Computed values

According to r²SCAN+SOC, tetragonal As5Cu4Y2 in I4/mmm (+1.6% uniaxial strain along [110]) has a cell volume per atom of 18 Å3/atom. At the EAM (force field) level, TiCoPtAl in F-43m (-2.4% uniaxial strain along [001]) shows a cell volume per atom of 15 Å3/atom. At the rVV10 level, β-acetonitrile (C2H3N) in Cmc21 (+4.5% uniaxial strain along [010]) shows a cell volume per atom of 10 Å3/atom. Experiment gives unstrained C2H3N (Cmc21) a volume of 10.74 Å³/atom (206 K, diffraction). According to HSE03, tetragonal Ge2RuV5 in P-4m2 has a cell volume per atom of 13 Å3/atom. At the rVV10 level, monoclinic S4Se2Sn2Ti in C2/m shows a cell volume per atom of 24 Å3/atom. At the SCAN+rVV10 level, trigonal OSc2 in P-3m1 shows a cell volume per atom of 15 Å3/atom. At the SevenNet-l3i5 (machine-learned potential) level, VIrRhCo in Pmmm (at 2 GPa) shows a cell volume per atom of 13 Å3/atom. At the r2SCAN meta-GGA level, triclinic Al5CoRh2W2 in P1 (P1 order) shows a cell volume per atom of 14 Å3/atom. According to DFT (PBEsol), Ag3AsS4 in Pmn21 (at 1 GPa) has a cell volume per atom of 21 Å3/atom. In experiments on Ag3AsS4 (Pmn21) at ambient pressure, the volume is 22.33 Å³/atom (diffraction). According to DFT (PBEsol), tetragonal Ba2IrO4 in P4/mmm has a cell volume per atom of 18 Å3/atom. At the r2SCAN meta-GGA level, Ti2Zr2O in P4/mmm (-0.8% biaxial strain in the (110) plane) shows a cell volume per atom of 17 Å3/atom. According to r2SCAN meta-GGA, BaYCrNiO5 in P4mm has a cell volume per atom of 13 Å3/atom. According to r2SCAN meta-GGA, hexagonal Bi2Hf6Sn in P-62m (+1.5% uniaxial strain along [0001]) has a cell volume per atom of 23 Å3/atom. At the DFT (PBEsol) level, tetragonal Co4PdSc5 in P4/mmm shows a cell volume per atom of 15 Å3/atom. According to DFT (PBEsol), cubic B6Sr in Pm-3m (-0.75% uniaxial strain along [110]) has a cell volume per atom of 10 Å3/atom. At the MACE-MPA-0 (machine-learned potential) level, tetragonal Cu2MgO2Se2Sr2 in I4/mmm shows a cell volume per atom of 17 Å3/atom. At the PET-MAD-S 1.6 (machine-learned potential) level, monoclinic BaMg2O7Si2 in C2/c (+4.5% biaxial strain in the (001) plane) shows a cell volume per atom of 14 Å3/atom. When unstrained BaMg2O7Si2 (C2/c) is measured, the volume is 13.19 Å³/atom (diffraction). At the rev-vdW-DF2 level, triclinic C6H16Al2Cl4N2 in P-1 shows a cell volume per atom of 11 Å3/atom. At the r2SCAN meta-GGA level, trigonal Ir2Ni in P-3m1 shows a cell volume per atom of 13 Å3/atom. According to DFT (PBEsol), Ag2CdSiS3Te in P1 has a cell volume per atom of 24 Å3/atom. According to r2SCAN meta-GGA, InTaP2O8 in C2/m has a cell volume per atom of 16 Å3/atom. At the rVV10 level, cubic Kr in Fm-3m shows a cell volume per atom of 42 Å3/atom. According to PET-OMAD-S+D3(BJ) (machine-learned potential), monoclinic C4H3Cl2NS in P21/c has a cell volume per atom of 14 Å3/atom. In experiments on it, the volume is 15.05 Å³/atom (293 K, diffraction). According to MACE-MPA-0 (machine-learned potential), monoclinic CoRh2 in C2/m has a cell volume per atom of 13 Å3/atom. At the MACE-MPA-0 (machine-learned potential) level, rhombohedral ordered Mg0.25Cd0.25Zn0.5O in R3m (+3% biaxial strain in the (11-20) plane) shows a cell volume per atom of 14 Å3/atom. At the r2SCAN meta-GGA level, monoclinic Co2Ni in C2/m shows a cell volume per atom of 11 Å3/atom. At the DFT (PBEsol) level, monoclinic CoCu3In2 in Cm shows a cell volume per atom of 14 Å3/atom. According to PET-OMat-S (machine-learned potential), orthorhombic Co2FeMn3Ni6 in Pmm2 (+1% biaxial strain in the (001) plane) has a cell volume per atom of 12 Å3/atom. At the PET-OMat-S (machine-learned potential) level, triclinic Ni3Pd8Pt in P1 (-1.6% uniaxial strain along [100]) shows a cell volume per atom of 14 Å3/atom. According to DFT-LDA, trigonal CSi in P3m1 has a cell volume per atom of 10 Å3/atom. When CSi (R3m) is measured, the volume is 10.33 Å³/atom (diffraction). At the HSE06 hybrid DFT level, monoclinic ordered Mg0.5Hg0.5S in Cm shows a cell volume per atom of 24 Å3/atom. At the rev-vdW-DF2 level, tetragonal SnV7 in I4/mmm shows a cell volume per atom of 14 Å3/atom.